DFT results

r2SCAN meta-GGA gives Ag1 C2 Cs1 [P4₂/mmc] a formation energy from the elements of 0.3 eV atom⁻¹. r2SCAN+D4 predicts that silver(I) iodide [P4₂/ncm] has a calculated bandgap of 2.5 eV. Measurements on AgI (phase not stated) find a band gap of 2.8 eV (direct). r2SCAN+U+rVV10 gives Cl6 Cs2 Mn1 Pd1 [R3̄m] a crystal density of 4.15 g/cc and a formation energy ΔE_cp relative to the most competing phases of 6 meV atom⁻¹. r2SCAN meta-GGA gives Ag1 Cs2 F6 Tl1 [Fm3̄m] an atomic volume of 19 Å^3/atom. r2SCAN meta-GGA gives U2TaC3 [P-3m1] a net spin moment of 0.0 μB/atom. r2SCAN+rVV10 gives B3 Ca4 Li1 N6 [Im3̄m] a calculated bandgap of 2.7 eV. r2SCAN meta-GGA predicts that Na6 O9 S2 [Fm3̄m] has a crystal density of 2.58 g/cc, a formation energy ΔE_cp relative to the most competing phases of -13 meV atom⁻¹ and a cohesive energy per atom of 4.11 eV atom⁻¹. r2SCAN+D4 predicts that Mo1 O6 Te1 Zn1 [P2₁2₁2] has an atomic volume of 13 Å^3/atom. Measurements on it find a volume of 13.16 Å³/atom (293 K, diffraction).